K5AsS4Br2 in Amm2 | r²SCAN+rVV10 | net moment 0.00 μB per atom
Cu2BeSiTe4 in I-42m | r2SCAN meta-GGA | electronic permittivity 10.71
Mo2TeSe3 in P3m1 | AMSET without the carriers' screening of phonons (r²SCAN's bands fitted to HSE06's, with spin-orbit coupling) | Seebeck coefficient with 10¹⁹ holes per cm³ at 300 K by AMSET 366 μV/K | rate at which polar phonons scatter holes in the pure crystal at 300 K 5.2 per ps | share of polar phonons in the pure crystal's scattering of holes at 300 K 38 %
AlS$_6$Y$_3$ in Cmc2$_1$, no. 36 | strained cells' levels (r²SCAN, without spin-orbit coupling) | electrons' deformation potential 2.8 eV
(111) Pd$_{13}$Te$_3$ surface in Fd$\bar{3}$m, no. 227 | r2SCAN meta-GGA | surface energy 1.17 J/m²
infinite-layer FeO$_2$Sr in P4/mmm, no. 123 | r²SCAN+U | volume 13.9 Å³ per atom [observed: volume = 13.84 Å³/atom (diffraction)]
TiPd5Si in P4/mmm | r2SCAN meta-GGA | volume 14.9 Å³ per atom
Al$_3$Au$_2$La in C2/m, no. 12 | r2SCAN meta-GGA | energy of formation -0.72 eV per atom
In$_4$PS$_3$ in I4/mmm, no. 139 | PBEsol with the coupling to phonons | Sommerfeld coefficient γ 10.76 mJ/(mol K²)
Pt2Ge3 in Pnma, (201) surface | r2SCAN meta-GGA | surface energy 1.15 J/m²
HgNa$_2$Se$_4$Si in I$\bar{4}$, no. 82 | r²SCANh | calculated band gap 2.58 eV
(010) Co$_3$Fe$_2$Si surface in Cmmm, no. 65 | r2SCAN meta-GGA | surface energy 2.24 J/m²
Gd$_2$Mo$_2$O$_7$ in I4$_1$/a, no. 88 | r²SCAN+U (remark: without LO-TO splitting) | top optical phonon 725 cm⁻¹
(105) AuHf$_2$ surface in I4/mmm, no. 139 | r2SCAN meta-GGA | surface energy 1.88 J/m²
AuGe$_2$Ni in P$\bar{3}$m1, no. 164 | r2SCAN meta-GGA | shear modulus 40 GPa | Young's modulus 109 GPa
(011) N$_2$ScTi$_2$ surface in Immm, no. 71 | r2SCAN meta-GGA | work function 3.71 eV
MnTi4(PO4)6 in R-3 | r²SCAN+U | volume 12.8 Å³ per atom
GeLiSbTe$_3$ in P3m1, no. 156 | r²SCAN+rVV10 | energy of formation -0.34 eV per atom
2H-AgGaO2 in P63/mmc, (20-21) surface | r2SCAN meta-GGA (remark: may be polar) | surface energy 1.07 J/m²
La2YO3 in P-3m1 | r²SCAN, for the best-conducting or the mean polarisation (remark: above a zero of ε1 at 3.02 eV that is too damped to count) | energy of the lowest plasmon for the best-conducting or the mean polarisation 13.65 eV
ZnFe(CO3)2 in R-3, start: HSE06 | DFT (HSE06) | band gap of the HSE06 run from which G0W0 starts 4.00 eV
LiInSe2 in Pna21 | r²SCANh | static permittivity 7.9 [observed: static permittivity = 8.5 (orthorhombic)]
Au$_2$In$_5$Mg$_4$ in P2/m, no. 10 | r2SCAN meta-GGA | ratio of the second-greatest to the greatest of the three principal plasma energies 0.82 | share of sunlight that a flat surface absorbs 16 % | transmittance of daylight through a film 10 nm thick 18 % | plasmonic quality −ε1/ε2 at 633 nm 1.73 | reflectance at 633 nm 85 % | contrast of the reflectance between polarisations at 633 nm 4 points
AsPSr$_3$ in P2$_1$/c, no. 14 | r2SCAN meta-GGA | shear modulus 21 GPa | Young's modulus 52 GPa
AlPb$_2$Zr$_5$ in I4/mcm, no. 140 | r2SCAN meta-GGA | volume 22.4 Å³ per atom
thorium nitride chloride (ThNCl) in P4/nmm, no. 129 | G0W0 from r²SCAN (with r²SCAN's spin-orbit coupling added) | calculated least direct gap by G0W0 with spin-orbit coupling 4.56 eV | calculated excess of the least direct gap over the band gap by G0W0 with spin-orbit coupling 0.40 eV
2H-LiNbS2 in P63/mmc, temperature: 300, mass of: Li, mass: 1.0 | Boltzmann equation in r²SCAN, with Li's mass set to 1 | share of the lattice thermal conductivity that is tunnelling between modes at 300 K by the Boltzmann equation in r2SCAN, with one element's mass changed 0.00 % | share of the heat-carrying phonons' scattering that is by four-phonon collisions at 300 K by the Boltzmann equation in r2SCAN, with one element's mass changed 6.0 % | free path beyond which half of the heat is carried at 300 K by the Boltzmann equation in r2SCAN, with one element's mass changed 78.4 nm | lattice thermal conductivity along a at 300 K by the Boltzmann equation in r2SCAN, with one element's mass changed 36.27 W/(m K) | lattice thermal conductivity along b at 300 K by the Boltzmann equation in r2SCAN, with one element's mass changed 36.27 W/(m K) | lattice thermal conductivity along c at 300 K by the Boltzmann equation in r2SCAN, with one element's mass changed 9.10 W/(m K)
ZrSnSe4 in P-3m1 | r2SCAN meta-GGA | energy of formation -1.00 eV per atom
Bi$_2$MnO$_6$Sc in P$\bar{1}$, no. 2 | r2SCAN meta-GGA | calculated band gap 1.43 eV
cubic perovskite BaNbO$_3$ | DFT (PBEsol) | resistivity at 300 K of a square wire 8 nm wide 18.8 μΩ cm
(210) Al$_4$Fe$_5$ surface in I4/mmm, no. 139 | r2SCAN meta-GGA | surface energy 1.97 J/m²
I$_4$SnSr in C2/m, no. 12 | AMSET without the carriers' screening of phonons (r²SCAN's bands fitted to HSE06's, with spin-orbit coupling) | Seebeck coefficient with 10¹⁹ electrons per cm³ at 900 K by AMSET -438 μV/K | rate at which polar phonons scatter electrons in the pure crystal at 900 K 1033.7 per ps | share of polar phonons in the pure crystal's scattering of electrons at 900 K 84 % | conductivity with 10¹⁹ electrons per cm³ at 900 K by AMSET 3 S/cm